Computed values

crystal & symmetry & system & measured & method & remark & result \\
\hline
SrCu2Te2 & I4/mmm & +2.4% uniaxial strain along [100] & - & DFT (r2SCAN) & - & strain energy per atom 3.903 meV atom⁻¹; uniaxial stress (tension positive) 2.106 GPa \\
Fe9Ge & C2/m & at a pressure of 10 GPa & - & DFT (LDA) & - & calculated bandgap 0.00 eV \\
Cu2AuPtPd & Cm & - & - & BEEF-vdW & - & DOS near EF (about ±0.4 eV) 0.548 states/eV per atom; ΔE_mix vs. C2/m Pd2AuCu2 and C2/m Pt2AuCu2 -0.960 meV atom⁻¹ \\
GaScAg2SSe3 & P1 & - & - & SG4 & doubtful & electron band mass 0.79 m_e \\
Mg2Rb2H4ClF & I4/mmm & - & - & DFT (PBEsol) & - & cell volume per atom 15.8 A^3/atom \\
Mg7S3Te4 & Imm2 & - & - & BLYP & doubtful: it includes the strain energy of another functional's geometry & enthalpy of formation -1.26 eV per atom \\
NiY2Ge & Amm2 & - & - & DFT (r2SCAN) & - & DOS near EF (about ±0.2 eV) 0.631 states/eV per atom; Fermi-surface average of vF 2.860 10⁵ m/s \\
BiInLi2Cl6 & R-3 & - & - & DFT (PBEsol) & - & min. optical phonon freq. at Γ (imag. as negative) 41.32 cm⁻¹; direction-averaged optical dielectric constant 3.730; n∞ (orientational average) 1.931; Δn (ne − no) 0.015 \\
CdPd & Pm-3m & - & - & optB88-vdW & - & calculated bandgap 0.00 eV \\
ZnIn2Ba3 & P4/mmm & - & - & HISS+SOC & doubtful & DOS near EF (about ±0.2 eV) 0.659 states/eV per atom \\
ZnNiCoMn & F-43m & - & - & hybrid DFT (HSE06) & doubtful & longitudinal sound speed in the polycrystalline material 4.913 km s⁻¹; transverse sound velocity vt of the polycrystalline aggregate 2.758 km s⁻¹; Debye temperature derived from elastic moduli 390.2 K \\
Hg3BiClI2 & Pm & - & - & LDA+SOC & - & cell volume per atom 34.1 A^3/atom \\
TiZrHfBa3O9 & P3m1 & - & - & MACE-MPA-0 (machine-learned potential) & doubtful: the cell and its end members may not have kept one structure & ΔE_mix vs. P-3m1 Ba3HfZr2O9 and P-3m1 Ba3HfTi2O9 0.898 meV atom⁻¹ \\
LaIn2Al & P4/mmm & - & - & optB88-vdW & - & min. optical phonon freq. at Γ (imag. as negative) 63.39 cm⁻¹ \\
RbKCl2 & Fm-3m & - & - & HSE06+BSE & - & binding energy of the lowest zero-momentum exciton 0.814 eV; first bright exciton energy EX 5.512 eV; 589 nm refractive index with excitonic contributions included 1.762 \\
HfTi5W2Zn4 & I4/mmm & - & - & DFT (LDA) & - & DOS near EF (about ±0.4 eV) 0.875 states/eV per atom \\
In2ZnSeS3 & Cm & - & - & DFT (LDA) & - & electron band mass 0.14 m_e \\
GaB3Sb2As2 & Cm & [010] axis strained uniaxially by +1% & - & DFT (PBEsol) & - & cell volume per atom 17.8 A^3/atom \\
Ba5Sb2OTe & P4/mmm & on the lattice of Ba5Sb2OSe & - & DD-RSH-CAM & - & calculated minimum vertical band gap 1.190 eV \\
Bi6Cd4O13 & Amm2 & - & - & MACE-MPA-0 (machine-learned potential) & - & enthalpy of formation -1.26 eV per atom \\
Al2Ag2STeSe2 & C2 & +1% biaxial (001) strain at constant perpendicular cell length & - & DFT (PBEsol) & - & strain energy per atom 1.985 meV atom⁻¹; mean in-plane stress σ∥ (positive = tensile) 1.275 GPa \\
BiCsFr2H2F4 & I4/mmm & - & - & DFT (r2SCAN) & - & calculated minimum vertical band gap 2.688 eV \\
Ti2Nb2TaN5 & P3m1 & - & - & DFT (PBEsol) & - & cell volume per atom 10.2 A^3/atom \\
Na2YSbO4 & P2/m & - & - & WC & - & directionally averaged hole effective mass (harmonic mean) 0.978 m_e \\
La8Se3S9 & Pm & - & - & MACE-MPA-0+D3(BJ) (machine-learned potential) & - & cell volume per atom 25.0 A^3/atom \\
Al3BAs2P2 & Fmm2 & - & - & DFT (LDA) & - & longitudinal sound speed in the polycrystalline material 7.116 km s⁻¹; transverse sound velocity vt of the polycrystalline aggregate 4.129 km s⁻¹; Debye temperature derived from elastic moduli 514.9 K \\
Sr3CaN4H2 & P1 & - & - & PET-OMat-S (machine-learned potential) & - & enthalpy of formation -0.59 eV per atom \\
Hg3SSe2 & C2/c & - & - & DFT (PBEsol) & - & calculated bandgap 0.70 eV \\
ZnCo2ScGe2 & P-3m1 & - & - & DFT (r2SCAN) & - & ρλ figure of merit for c-axis transport 19.15 10⁻¹⁶ Ω m² \\
B1 ScN & - & under biaxial strain of -1.5% in the (110) plane & unstrained ScN (rock salt, Fm-3m): band gap = 1.2 eV (ARPES) & LAK & - & calculated bandgap 0.47 eV \\
Ti4S3O3 & C2 & - & - & PBEsol+DMFT & - & calculated bandgap 0.00 eV \\
Al5Pt4Rh & P4/m & - & - & PET-MAD-S 1.6 (machine-learned potential) & - & enthalpy of formation -1.02 eV per atom \\